First-principles data

In the lab, CdP4 (P21/c) shows a band gap of 0.91 eV. With HSE06, we obtain for CdP4 in P21/c a calculated band gap of 1.03 eV. With r2SCAN+rVV10, we obtain for the (011) surface of Cs2AsTe3 in P21/c a surface energy of 0.26 J/m². With r2SCAN, we obtain for carbon at an interstitial site in HfZr2N4 in Cmcm, orthorhombic (remark: may include the filling of a band) a binding energy of one added C atom of -2.23 eV. With HSEsol, we obtain for Ca7PtSn4Se16 in P-1, triclinic a density of 4.79 g/cm³ and an energy above competing phases of 96 meV/atom. With r2SCAN+rVV10, we obtain for Zr3Se3S in Cm, monoclinic an energy of formation of -1.59 eV per atom. Calculations on HfGeSe3 in R-3, rhombohedral with HSE06 yield a calculated band gap of 0.98 eV. Calculations on Ca2SnO4 in Pbam with r2SCAN yield a shear modulus of 71 GPa and a Young's modulus of 181 GPa. With evGW0 from r2SCAN, we obtain for Sr2OCl2 in Ibam, orthorhombic a least direct gap by evGW0 of 6.11 eV. Calculations on ordered MgTe0.8S0.2 in I-4, tetragonal with r2SCAN+rVV10 yield a volume of 30.9 Å³ per atom. With r2SCAN+rVV10, we obtain for the AgGa3P2Te2(001) surface in P-4m2, tetragonal (atoms: as cut) a semilocal ionisation energy of 2.90 eV and a semilocal electron affinity of 2.42 eV. With r2SCAN, we obtain for a dilute Cl solute in ditungsten trinitride in Cm, monoclinic a heat of solution of Cl on N's site of 1.66 eV, a heat of solution of Cl on N's site at saturation of 3.02 eV and a change of volume by one atom of Cl on N's site of 6.2 Å³. Calculations on Mg2Ru5B4 in Pbam, orthorhombic with r2SCAN yield an elongation of the equilibrium shape of 1.14, a flatness of the equilibrium shape of 1.13, a share of the equilibrium shape on its main form of face of 24 %, a mean surface energy of the equilibrium shape of 2.447 J/m², a formation energy of a 5 nm particle of -0.169 eV per atom and a sphericity of the equilibrium shape of 0.95. With r2SCAN, we obtain for Ti3GaC2 in P63/mmc a bulk modulus of 172 GPa. Calculations on the (100) surface of Sr3Sn2O7 in Cmcm with r2SCAN (remark: with the H2O split) yield an adsorption energy of H2O on a metal or metalloid ion of -1.54 eV and an adsorption energy of CO on a metal or metalloid ion less that of H2O of 1.26 eV. Calculations on the Au2GaBO4(213) surface in I-4, tetragonal with r2SCAN (remark: perhaps lowered by a distortion) yield a surface energy of 0.23 J/m². Calculations on Bi2Mg4O9 in P-3c1, trigonal with HSE06 (on a learned potential's structures, which DFT didn't relax again where its forces were small, with any size correction from that potential's own relaxations, and in HSE06's lattice) yield a migration barrier for interstitial Cu along the easiest path, by HSE06 of 1.05 eV. Calculations on Pb8Ge7VF48 in P-1, triclinic with PBE0 yield an energy of formation of -2.62 eV per atom. With r2SCAN, we obtain for Ca2Ti3O8 in C2/m, monoclinic a volume of 12.3 Å³ per atom. With r2SCAN, we obtain for the AgBi4Cu3W8O32(100) surface in P-1, triclinic a surface energy of 0.43 J/m². Calculations on the Y3Ni6Ga2(110) surface in Im-3m, cubic with the study of adsorption in HSE06 (starting from r2SCAN's structures) yield an adsorption energy of O by HSE06 of -2.76 eV, an adsorption energy of N by HSE06 of -2.03 eV and an adsorption energy of N less that of O by HSE06 of 0.734 eV. With r2SCAN, we obtain for TaMoO5 in C2/c a volume of 12.1 Å³ per atom. Experiment gives HfO2 (P21/c) a bulk modulus of 195 GPa (X-ray diffraction under pressure). With LDA, we obtain for monoclinic HfO2 in P21/c a bulk modulus of 202 GPa. Calculations on CdZnTe2 in I-42d with r2SCAN yield an energy of the cheapest swap of two unlike atoms of 0.10 eV. Calculations on neodymium orthoferrite perovskite with r2SCAN, with HSE06's ε∞ yield a highest vibration at Γ, with the longitudinal shift of 662 cm⁻¹.